TiZrHfO6 (P3m1, no. 156) / r²SCAN+rVV10 / theoretical smallest direct gap 2.366 eV
Bi2CdSr2 (Cmc21, no. 36), at the lattice parameters of Sr2MgBi2 / B3LYP / theoretical smallest direct gap 0.821 eV
HgSnPb3Te5 (R3m, no. 160) / LAK / theoretical smallest direct gap 0.520 eV
Ga3Ca3Si2SbO14 (P321, no. 150), biaxial ε∥ = +3%, (0001) plane / HSE06 / theoretical smallest direct gap 5.406 eV / hole mass (harmonic mean over directions) 3.158 m_e / energy relative to the unstrained cell 11.84 meV/atom / mean in-plane stress, positive in tension 4.973 GPa
COSe (R3m), +3% biaxial strain in the (10-10) plane / GLLB-SC / theoretical smallest direct gap 6.578 eV
HfZrSe2Te2 (P2/m, no. 10), -1.5% uniaxial deformation along [100] / HSE06 (remark: doubtful: the gap is so narrow that the bands may be crossed or inverted) / theoretical smallest direct gap 0.364 eV
C30H12O4 (P-1, no. 2) / LDA / theoretical smallest direct gap 1.622 eV [experiment: C30H12O4 (P-1): optical gap = 2.2 eV (film, UV-vis absorption onset)]
InCdBr3 (Pnma, no. 62), at the lattice parameters of MgInBr3 / HSE06@PBE / theoretical smallest direct gap 2.816 eV
Ag2CaSe4 (I41/a, no. 88), under 4 GPa pressure / GGA-PBEsol / theoretical smallest direct gap 0.745 eV
Sn2PbSr3O9 (P-3m1, no. 164) / HSEsol / theoretical smallest direct gap 2.024 eV
BiAgBaTe3 (P21/m, no. 11) / SCAN+rVV10 / theoretical smallest direct gap 0.812 eV
C6H4FNO2 (P-1, no. 2), under 1.5 GPa pressure / HSE06+D3 / theoretical smallest direct gap 4.856 eV
C7H8N4Te (P21, no. 4), under 3 GPa pressure / HSEsol / theoretical smallest direct gap 1.881 eV
3C-aluminium nitride, under 12 GPa pressure / evGW0@r²SCAN / theoretical smallest direct gap 6.985 eV [experiment: AlN (F-43m): smallest direct gap = 5.93 eV (film, spectroscopic ellipsometry)]
γ-tellurium(IV) oxide / DSH+SOC / theoretical smallest direct gap 5.430 eV / median energy of the optical transitions 8.888 eV [experiment: TeO2 (alpha-TeO2 (paratellurite), P41212): smallest direct gap = 3.79 eV (powder, diffuse reflectance spectroscopy)]
Ga4BPAs4 (Imm2) / HSE06 / theoretical smallest direct gap 0.964 eV
alpha-elemental boron, biaxial ε∥ = +0.8%, (11-20) plane / HSE06 / theoretical smallest direct gap 2.451 eV / hole mass (harmonic mean over directions) 0.274 m_e / energy relative to the unstrained cell 1.571 meV/atom / mean in-plane stress, positive in tension 4.558 GPa [experiment: B (amorphous): smallest direct gap = 1.38 eV (film, from spectral dependence of imaginary permittivity, optical constants); unstrained B (β-rhombohedral, R-3m): hole mass = 1.8 m_e]
TiHfCa2O6 (I4/m, no. 87) / GW (G0W0@r²SCAN) / theoretical smallest direct gap 4.921 eV
AuK2Rb3Sb2 (R-3m, no. 166) / GW (G0W0@HSE06) / theoretical smallest direct gap 2.221 eV
Cd5Mg2STe6 (Cm, no. 8), +1% uniaxial deformation along [010] / HSE06 / theoretical smallest direct gap 1.798 eV
Mn4Si7 (P-4c2), +1.6% uniaxial strain along [001] / LAK / theoretical smallest direct gap 1.064 eV [experiment: Mn4Si7 (P-4c2): smallest direct gap = 0.9 eV (film, optical absorption)]
Ga2Al2NP3 (Cm), +1% biaxial strain in the (100) plane / LDA / theoretical smallest direct gap 0.396 eV
RuN3O3Cl (P63mc, no. 186) / DD-RSH-CAM+SOC / theoretical smallest direct gap 4.014 eV
W2SrSe6 (C2/m, no. 12) / HSE06 / theoretical smallest direct gap 0.986 eV / median energy of the optical transitions 3.025 eV
GaNBr (C2/m, no. 12) / rVV10 / theoretical smallest direct gap 2.416 eV
Zr27O49 (P3m1, no. 156), biaxial ε∥ = -0.8%, (11-20) plane / HSE06 / theoretical smallest direct gap 0.770 eV
Mg2PSb3 (Cmc21, no. 36) / HSE06 / theoretical smallest direct gap 0.917 eV
MoBa3O6 (C2/m, no. 12), sheared by +6.75% between the [100] and [010] axes / HSE06 / theoretical smallest direct gap 3.696 eV / hole mass (harmonic mean over directions) 1.757 m_e / energy relative to the unstrained cell 2.728 meV/atom / shear stress 0.981 GPa
Ca2MgO3 (P-3m1) / GW (G0W0@r²SCAN) / theoretical smallest direct gap 6.696 eV
SnCl3Br (Pmn21), at 2 GPa / r²SCAN+D3(BJ) / theoretical smallest direct gap 3.154 eV
Ca3SiO (Imma, no. 74), +1% uniaxial deformation along [100] / r²SCAN / theoretical smallest direct gap 0.295 eV [experiment: unstrained Ca3SiO (Imma): band gap = 0.87 eV (powder, diffuse reflectance)]
TlRb4H5 (R-3m, no. 166) / GGA-PBEsol (remark: doubtful: the gap is so narrow that the bands may be crossed or inverted) / theoretical smallest direct gap 1.384 eV